Computed values

When LiTiRhPb (F-43m) is calculated with HSE06, the atomic volume is 15.8 Å3/atom.

When a neutral Sc vacancy in ScPd5Te (P4/mmm) (28-atom cell) is calculated with PBEsol, the N(E) within ~0.4 eV of E_F is 0.349 states/eV per atom.

When Lu6AsS4 (Cmcm) is calculated with HSE06, the atomic volume is 20.8 Å3/atom.

When Ba2AuAg3Sn4 (P-4m2) is calculated with HSEsol, the N(E) within ~0.4 eV of E_F is 0.403 states/eV per atom.

We ran PBEsol on the (001) surface plane of BaPt4Al4 (I4/m) (t_film = 9.2 Å) and found that its calculated band gap E_g is 0.00 eV.

When a (100) slab of BaGaAlTe4 (slab thickness of about 8 Å, surface indexed in the ordered cell) is calculated with PBEsol+D3, the electron affinity (EA) is 3.72 eV.

When In5P2AsSb2 (Imm2) is calculated with r2SCAN, the calculated band gap E_g is 0.00 eV.

When CuSiO3 (Pmma) is calculated with evGW@r2SCAN (remark: not the ground state; doubtful), the calculated widest DOS gap near the Fermi level E_F is 6.386 eV. In the lab, CuSiO3 (dehydrated dioptase, R-3) shows a band gap of 3.52 eV (powder, 300 K, UV-VIS reflectance).

When the (110) surface plane of ScHfCoZn (P4mm) (t_film = 6.7 Å) is calculated with PET-OMat-S (machine-learned potential), the surface energy σ is 1.40 J m⁻².

We ran r2SCAN on the (001) surface of TiCoNi2Si2 (P21/m) (13.9 Å film) and found that its surface energy σ is 2.71 J m⁻².

We ran PBEsol on the (100) surface plane of CoPtCu2 (I4/mmm) (t_film = 7.3 Å) and found that its electron work function is 4.93 eV.

We ran MACE-MPA-0 (machine-learned potential) on Hf6Nb6Sn3Si (R-3) and found that its C44 is 69.06 GPa, its ω_max(Γ) of the simulation cell is 229.4 cm⁻¹, its ΔH_mix relative to Hf3Nb3Si2 (R-3) and Hf3Nb3Sn2 (R-3) is 8.843 meV/atom, its Voigt-Reuss-Hill Poisson ratio ν_VRH is 0.275, its v_L (polycrystal) is 4.337 km s⁻¹ and its shear sound speed (polycrystalline) is 2.415 km s⁻¹.

We ran PBEsol on the (110) surface plane of Fe4PdNi5 (Pmmm) (t_film = 6.1 Å) and found that its surface energy σ is 2.28 J m⁻².

When the (010) surface plane of BaPd2Al5 (Immm) (t_film = 18.3 Å) is calculated with HISS, the electron work function is 3.38 eV.

When the (110) surface plane of SrCaGe (F-43m) (t_film = 10.4 Å) is calculated with PBEsol+D3(BJ), the calculated band gap E_g is 0.34 eV.

We ran r2SCAN on Sn substituting for Ga (6-fold site) in Y3Cu2Ga9 (C2/m) (1 in 18) and found that its lattice parameter along the a axis is 12.88 Å, its cell parameter along the b axis is 10.11 Å, its lattice constant c is 4.149 Å, its average nearest-neighbor distance at the 6-coordinate dopant site is 2.786 Å and its ΔV_atom/V_atom is 2.595 %.

When the (10-10) surface plane of ThPtAl (P-62m) (t_film = 18.7 Å) is calculated with r2SCAN+SOC, the N(E) within ~0.2 eV of E_F is 0.522 states/eV per atom.

We ran HISS on the (001) surface plane of Tl2RuCl2Br4 (C2/m) (t_film = 11.7 Å) and found that its calculated band gap E_g is 1.99 eV.

We ran SevenNet-l3i5 (machine-learned potential) on the Mn_Ti defect in TiSi2 (P3212) (1/9 substitution) and found that its energy of substitution is 1.03 eV.

When Cs2RuF2IBr3 (Fmm2) is calculated with PBEsol, the largest local magnetic moment (spin contribution) is 1.514 μB.

We ran MACE-MPA-0 (machine-learned potential) on a neutral O interstitial in CsRbPdSe2 (Imm2) (35-atom cell, from the pure elements) and found that its E_f is -1.34 eV.

When the neutral Va_Ni defect in L21 ScNi2Ga (vs. pure elements, 32 atoms/cell) is calculated with HSE06 (remark: doubtful: it includes the strain energy of another functional's geometry), the E_f is 0.47 eV.

When a neutral As vacancy (site 3 of 5) in Ga2Al6As5Sb3 (Cm) (48-atom cell) is calculated with r2SCAN, the mean outward displacement of first-shell atoms from the defect site is -0.369 Å and the max. displacement of host atoms is 1.032 Å.

When La8Zn (I4/mmm) is calculated with HSEsol, the calculated band gap E_g is 0.00 eV.

When the neutral Va_Ga defect (site 3 of 3) in HfFe6Ga6 (Immm) (vs. pure elements, 26 atoms/cell) is calculated with HSE06 (remark: doubtful: it includes the strain energy of another functional's geometry), the E_f is 2.47 eV.

When Rh4PtAl5 (P4/mmm) is calculated with r2SCAN, the N(E) within ~0.4 eV of E_F is 0.297 states/eV per atom.

When the (010) surface of BaCaCdAsBi (Cmc21) (9.3 Å film) is calculated with r2SCAN, the mean nearest-neighbour distance is 3.001 Å, the film thickness (nucleus to nucleus) is 6.633 Å and the min. internuclear distance is 2.882 Å.

When the (101) surface plane of Sc5Si3 (I4/mcm) (t_film = 7.1 Å) is calculated with PBEsol, the N(E) within ~0.2 eV of E_F is 1.139 states/eV per atom.

When the (311) surface plane of face-centered cubic Ir (t_film = 3.5 Å) is calculated with HSE06, the N(E) within ~0.2 eV of E_F is 1.016 states/eV per atom.

We ran r2SCAN on the neutral Si_Ta defect in ZrTiTa2Si8 (Amm2) (vs. pure elements, 36 atoms/cell) and found that its E_f is 3.18 eV.

We ran r2SCAN on the neutral Va_Lu defect (site 1 of 4) in Ca3Lu4O9 (R3) (vs. pure elements, 32 atoms/cell) and found that its E_f is 12.56 eV.

When the (100) surface plane of HfTiC2 (Pmmn) (t_film = 9.5 Å) is calculated with PET-OMAD-S (machine-learned potential), the surface energy σ is 3.66 J m⁻².